DyNbO4 (space group C2/c) / r²SCAN / effective mass of electrons at an angle of 6° to the crystallographic c axis 1.1 m_0 / mn* at 6° to the bc-plane normal 1.9 m_0 / electron effective mass along [010] 4.5 m_0
CuK2P4O12 (space group Cc, no. 9) / r²SCAN+U / mean atomic volume 14 Å^3/atom [measured: volume 13.70 Å³/atom (diffraction)]
C5HBrClN3S (space group P21/c, no. 14) / r²SCAN+rVV10 shifted to the HSE06 gap / E_onset (direct absorption, α = 1/μm) 2.85 eV / calculated excess of the optical onset over the energy gap 0.02 eV / E_onset (direct absorption, α = 10/μm) 2.98 eV / direct-transition absorption coefficient α(589 nm) 0.00 per μm / photovoltaic efficiency limit of a 0.5 μm film from direct optical transitions 6.4 %
AgMgScF6 (space group P-31c) / r²SCAN / electron effective mass m* 0.67 m_0
Ca2AgGa2 (space group C2/m) / r²SCAN / ε2 at 0.5 eV excluding the intraband (Drude) term 65 / ε2 at 0.75 eV excluding the intraband (Drude) term 40 / ε2 at 1 eV excluding the intraband (Drude) term 31 / ε2 at 1.25 eV excluding the intraband (Drude) term 20 / ε2 at 1.5 eV excluding the intraband (Drude) term 21 / ε2 at 2 eV excluding the intraband (Drude) term 15
CsRbBeBr4 (space group P21/m) / r²SCAN+rVV10 / E_hull 0.0 meV atom⁻¹ / cohesion energy 3.36 eV atom⁻¹ / crystal density 3.93 g/cm^3
Mg(VO)2(PO4)2·4H2O (space group I4/m) / r²SCAN+U / net magnetic moment μ 0.1 μB per atom
La3Co2 (space group R-3c) / r²SCAN / Bader partial charge averaged over La sites 0.89 e / Bader partial charge averaged over Co sites -1.34 e
BiAuCa (space group P63mc, no. 186) / r²SCAN+rVV10 / ε2 at 3 eV excluding the intraband (Drude) term 20 / ε2 at 5 eV excluding the intraband (Drude) term 6.1
Pt2TlS3 (space group P-3m1, no. 164) / r²SCAN / Tl 6s PDOS per atom integrated over occupied states 1.9 / normalized first moment of the occupied Tl 6s projected density of states about the VBM -4.76 eV / Tl 6p PDOS per atom integrated over occupied states 1.0 / Pt 5d PDOS per atom integrated over occupied states 8.5 / normalized first moment of the occupied Pt 5d projected density of states about the VBM -3.20 eV / S 3p PDOS per atom integrated over occupied states 4.4
GaRhNiTa (space group I-4m2, no. 119) / r²SCAN / abs(m_spin) on Ni (SOC) 0.60 μB / abs(m_spin) on Rh (SOC) 0.21 μB / total ms (with SOC) 1.02 μB per formula unit
SnCuY3Se7 (space group P63, no. 173) / r²SCAN / B/G 2.19 / longitudinal sound velocity 3.92 km s⁻¹ / transverse speed of sound 2.09 km s⁻¹ / average speed of sound 2.33 km s⁻¹ / T_Debye 239 K / minimal lattice thermal conductivity (k_min) 0.53 W/m·K
CuNi3 (space group Imm2, no. 44) / r²SCAN / calculated energy gap 0.0 eV
TlLiP2O7 (space group P21, no. 4) / r²SCAN / splitting of the top two valence bands 0.00 eV
IrRhNiCr (space group Pmm2, no. 25) / r²SCAN / calculated band gap including spin-orbit coupling 0.00 eV
NaPrS2 (space group R-3m) / r²SCAN / electron effective mass m* 0.55 m_0
LiNaCl2 (space group P4/mmm, no. 123) / r²SCAN / heat of formation -2.1 eV atom⁻¹
Mg3Cd (space group P63/mmc) / r²SCAN / elastic constant C11 74.3 GPa / elastic constant C12 33.0 GPa / elastic constant C13 27.4 GPa / elastic constant C33 86.9 GPa / elastic constant C44 30.4 GPa
CuTmPbSe3 (space group Pnma, no. 62) / HSE06 (remark: 4f levels left out) / calculated energy gap 2.0 eV
Ni2FeSi (space group P4/mmm) / r²SCAN / ε2 at 3 eV excluding the intraband (Drude) term 13 / ε2 at 5 eV excluding the intraband (Drude) term 8.2
In4Rh5Ti (space group P4/mmm, no. 123) / r²SCAN / g(EF) 0.47 per eV per atom
Nb6SrO16 (space group Amm2, no. 38) / GW (G₀W₀@r²SCAN) / calculated energy gap 3.2 eV
Cd2Tm (space group P6/mmm, no. 191) / r²SCAN / wavelength of the reflectance dip 490 nm / reflectance R(λ_dip) 41 %
Ba12Zn6Al (space group Im-3) / r²SCAN / B0 14 GPa